Crystal & Space group & Method & Atomic volume [A^3/atom] & measured \\
\hline
GaF2 & Cmc21 & DFT (r2SCAN) & 14 & - \\
hexagonal KLiBeH$_4$ & P6$_3$, No. 173 & DFT (r2SCAN) & 12 & - \\
orthorhombic MoAl$_3$ & Immm, No. 71 & DFT (r2SCAN) & 15 & MoAl3 (Cm): volume 15.11 Å³/atom (diffraction) \\
tetragonal Pr$_2$O$_3$ (dipraseodymium trioxide) & P$\bar{4}$m2, No. 115 & DFT (r2SCAN) & 18 & Pr2O3 (P321): volume 15.40 Å³/atom (diffraction) \\
AgSCN & P63mc & DFT (r2SCAN) & 23 & AgSCN (C2/c): volume 18.00 Å³/atom (293 K, diffraction) \\
cubic Nb$_6$PbBi & Pm$\bar{3}$, No. 200 & DFT (r2SCAN) & 19 & - \\
rhombohedral Ac$_2$GeBr & R$\bar{3}$m, No. 166 & r2SCAN+rVV10 & 34 & - \\
RuGaAl & P4/mmm & r2SCAN+rVV10 & 14 & - \\